ordered Mg0.5Zn0.5O in No. 166, +4.5% uniaxial strain along [0001] | PBE0@PBE | calculated minimum direct band gap: 4.837 eV; vs expt.: Mg0.5Zn0.5O (alloy, P63mc): band gap = 4.5 eV (film)
Te-I, +2% biaxial strain in the (0001) plane | PBE+D4 (remark: doubtful: the gap is so narrow that the bands may be crossed or inverted) | calculated minimum direct band gap: 0.141 eV; vs expt.: unstrained Te (P3121): band gap = 0.33 eV (298 K)
Cu2Al2SSe3 in No. 5, on the lattice of Cu2Ga2SSe3 | PBE | calculated minimum direct band gap: 0.907 eV
YTaO4 in P-4m2, at 4.5 GPa | HSE06 | calculated minimum direct band gap: 4.344 eV; vs expt.: YTaO4 (C2/c) at ambient pressure: optical gap = 5.0 eV (single crystal, absorption edge from Tauc plots of polarized transmittance)
KCuO in I4/mmm | HSE06+D3(BJ) | calculated minimum direct band gap: 3.001 eV
chalcopyrite CuInSe2 in I-42d | TASK | calculated minimum direct band gap: 0.455 eV; vs expt.: band gap = 1.04 eV (chalcopyrite, 300 K)
ordered Ga0.5Al0.5N in No. 156 | HSE06 | calculated minimum direct band gap: 4.225 eV
ordered Si0.5Ge0.5 in No. 51, -1.6% uniaxial strain along [001] | HSE06 | calculated minimum direct band gap: 1.071 eV
GeSi2N4 in No. 9, +0.5% uniaxial strain along [010] | HSE06@PBE | calculated minimum direct band gap: 4.809 eV
GeSi2O6 in C222, +1% uniaxial strain along [100] | HSE06@PBE | calculated minimum direct band gap: 6.753 eV
BN in No. 187 | optB88-vdW | calculated minimum direct band gap: 4.461 eV; vs expt.: BN (hexagonal (h-BN), P63/mmc): smallest direct gap = 6.45 eV (film, doped, 300 K, photocurrent excitation spectroscopy)
MgCdSe2 in R3m, +1% biaxial strain in the (10-10) plane, other dimensions held | PBEsol | calculated minimum direct band gap: 1.307 eV
SrTiO3 in No. 99, at 5 GPa | r2SCANh | calculated minimum direct band gap: 3.474 eV; vs expt.: SrTiO3 (cubic perovskite) at ambient pressure: smallest direct gap = 3.75 eV (298 K, Gamma-Gamma)
ordered Mg0.4Zn0.6O in No. 44, +2% uniaxial strain along [100] | PBEsol | calculated minimum direct band gap: 1.398 eV; vs expt.: Mg0.4Zn0.6O (alloy, wurtzite, P63mc): optical gap = 4.35 eV (film, 298 K, direct-gap plot, excitonic edge, barrier layer, optical transmittance)
wurtzite GaN, +2.4% biaxial strain in the (11-20) plane, other dimensions held | PBE0@PBE | calculated minimum direct band gap: 3.078 eV; vs expt.: unstrained GaN (wurtzite, P63mc): band gap = 3.5 eV (300 K)
CaCd2P2 in No. 164, -2% biaxial strain in the (0001) plane | HSE06@PBE | calculated minimum direct band gap: 1.693 eV; vs expt.: unstrained CaCd2P2 (P-3m1): band gap = 1.58 eV (powder, photoluminescence)